r²SCAN run on MAB phase Mo2AlB2 finished: mean atomic volume = 11.1 Å³/atom
HSE run on NaCdBr3 (R-3) finished: mean atomic volume = 29.8 Å³/atom
r²SCAN run on TiWC2 (R-3m) finished: mean atomic volume = 10.1 Å³/atom
r²SCAN run on W2NiRu (Pmmn) finished: mean atomic volume = 13.9 Å³/atom
r²SCAN run on Cs8LiZn10AsS16 (P1) finished: mean atomic volume = 26.3 Å³/atom
HSE run on rutile tin dioxide (P42/mnm) finished: mean atomic volume = 12.0 Å³/atom; vs observed: volume 11.97 Å³/atom (diffraction)
HSE06+D3 run on LiCd5InS7 (Pm) finished: mean atomic volume = 23.4 Å³/atom
r²SCAN run on Co16Si15As (R3), no spin finished: mean atomic volume = 10.6 Å³/atom